{"formula": "L21 Fe2TiSi", "case": "compare: elements", "xc": "RPBE", "GGA-RPBE atomic volume [Å3/atom]": 11.75, "ΔEf (RPBE) [eV per atom]": -0.629}
{"formula": "Y6Nb3C8", "sg": "P-31m", "case": "compare: mixture", "xc": "RPBE", "GGA-RPBE atomic volume [Å3/atom]": 15.27, "ΔEf (RPBE) [eV per atom]": -0.305, "highest RPBE on-site magnetic moment [μ_B]": 0.02}
{"formula": "La5Si4", "sg": "P6/mmm", "case": "compare: mixture", "xc": "RPBE", "GGA-RPBE atomic volume [Å3/atom]": 27.58, "ΔEf (RPBE) [eV per atom]": -0.664, "highest RPBE on-site magnetic moment [μ_B]": 0.00, "lab value": "La5Si4 (P41212): volume 27.78 Å³/atom (diffraction)"}
{"formula": "ZnIn6Al2SnN10", "sg": "P1, No. 1", "case": "compare: mixture", "xc": "RPBE", "GGA-RPBE atomic volume [Å3/atom]": 14.73, "ΔEf (RPBE) [eV per atom]": -0.032}
{"formula": "Si4N5", "sg": "C2/m, No. 12", "case": "compare: mixture", "xc": "RPBE", "GGA-RPBE atomic volume [Å3/atom]": 11.62, "ΔEf (RPBE) [eV per atom]": -0.799}
{"formula": "FeCo2Si3", "sg": "Cmmm, No. 65", "case": "compare: mixture", "xc": "RPBE", "GGA-RPBE atomic volume [Å3/atom]": 10.96, "ΔEf (RPBE) [eV per atom]": -0.373, "highest RPBE on-site magnetic moment [μ_B]": 0.80}
{"formula": "TiNb7N12", "sg": "Pm, No. 6", "case": "compare: mixture", "xc": "RPBE", "GGA-RPBE atomic volume [Å3/atom]": 10.11, "ΔEf (RPBE) [eV per atom]": -0.751}
{"formula": "permanganate of potash", "sg": "Pnma, No. 62", "case": "compare: mixture", "xc": "RPBE", "GGA-RPBE atomic volume [Å3/atom]": 19.86, "ΔEf (RPBE) [eV per atom]": -1.498, "lab value": "volume 16.20 Å³/atom (diffraction), formation enthalpy -837 kJ/mol, or -1.45 eV/atom (298 K)"}
{"formula": "MnIrSi2", "sg": "Fm-3m, No. 225", "case": "compare: mixture", "xc": "RPBE", "GGA-RPBE atomic volume [Å3/atom]": 12.30, "ΔEf (RPBE) [eV per atom]": -0.418}
{"formula": "Tb6Mg23", "sg": "Fm-3m, No. 225", "case": "compare: mixture", "xc": "RPBE", "remark": "4f levels left out", "GGA-RPBE atomic volume [Å3/atom]": 25.87, "ΔEf (RPBE) [eV per atom]": -0.055}
{"formula": "lead metaborate", "sg": "Pbcn, No. 60", "case": "compare: mixture", "xc": "RPBE", "GGA-RPBE atomic volume [Å3/atom]": 14.00, "ΔEf (RPBE) [eV per atom]": -1.981, "lab value": "PbB2O4 (phase not stated): formation enthalpy -372 kcal/mol (polycrystal, 298 K, solution calorimetry)"}
{"formula": "CaCoSc2SbI4", "sg": "R3m, No. 160", "case": "compare: mixture", "xc": "RPBE", "GGA-RPBE atomic volume [Å3/atom]": 39.50, "ΔEf (RPBE) [eV per atom]": -1.158}
{"formula": "Fe2GaB2", "sg": "Cmmm, No. 65", "case": "compare: mixture", "xc": "RPBE", "GGA-RPBE atomic volume [Å3/atom]": 9.53, "ΔEf (RPBE) [eV per atom]": -0.205, "highest RPBE on-site magnetic moment [μ_B]": 1.41}
{"formula": "SrCu2O2", "sg": "I41/amd, No. 141", "case": "compare: mixture", "xc": "RPBE", "GGA-RPBE atomic volume [Å3/atom]": 15.85, "ΔEf (RPBE) [eV per atom]": -1.271}
{"formula": "Mo4Ge3Si5", "sg": "P4/nmm", "case": "compare: mixture", "xc": "RPBE", "GGA-RPBE atomic volume [Å3/atom]": 14.45, "ΔEf (RPBE) [eV per atom]": -0.314}
{"formula": "Cu3Sb", "sg": "P63/mmc", "case": "compare: elements", "xc": "RPBE", "GGA-RPBE atomic volume [Å3/atom]": 15.60, "ΔEf (RPBE) [eV per atom]": 0.066, "lab value": "Cu3Sb (phase not stated): formation enthalpy -2.5 kcal/mol, or -0.0271 eV/atom (298 K)"}
{"formula": "pyrite-type rhodium ditelluride", "case": "compare: structure", "xc": "RPBE", "GGA-RPBE atomic volume [Å3/atom]": 23.72, "ΔEf (RPBE) [eV per atom]": -0.336, "lab value": "volume 22.27 Å³/atom (diffraction)"}
{"formula": "LaCo3Ni2", "sg": "P6/mmm, No. 191", "case": "compare: mixture", "xc": "RPBE", "GGA-RPBE atomic volume [Å3/atom]": 14.95, "ΔEf (RPBE) [eV per atom]": -0.108, "highest RPBE on-site magnetic moment [μ_B]": 1.61}
{"formula": "Ca6PtGa2", "sg": "P-62m, No. 189", "case": "compare: mixture", "xc": "RPBE", "GGA-RPBE atomic volume [Å3/atom]": 30.40, "ΔEf (RPBE) [eV per atom]": -0.444, "highest RPBE on-site magnetic moment [μ_B]": 0.00}
{"formula": "CsCl-type LiPd", "sg": "Pm-3m, No. 221", "case": "compare: elements", "xc": "RPBE", "GGA-RPBE atomic volume [Å3/atom]": 14.01, "ΔEf (RPBE) [eV per atom]": -0.415, "lab value": "volume 13.19 Å³/atom (diffraction)"}
{"formula": "CaZrSb2", "sg": "R-3m", "case": "compare: mixture", "xc": "RPBE", "GGA-RPBE atomic volume [Å3/atom]": 29.20, "ΔEf (RPBE) [eV per atom]": -0.785}
{"formula": "Zr9Sn3C8", "sg": "R-3m, No. 166", "case": "compare: mixture", "xc": "RPBE", "GGA-RPBE atomic volume [Å3/atom]": 15.62, "ΔEf (RPBE) [eV per atom]": -0.645}
{"formula": "Al2Si2O7", "sg": "P21/c, No. 14", "case": "compare: mixture", "xc": "RPBE", "GGA-RPBE atomic volume [Å3/atom]": 9.95, "ΔEf (RPBE) [eV per atom]": -2.611, "lab value": "Al2Si2O7 (metakaolinite): formation enthalpy -3.125 eV/atom (298 K)"}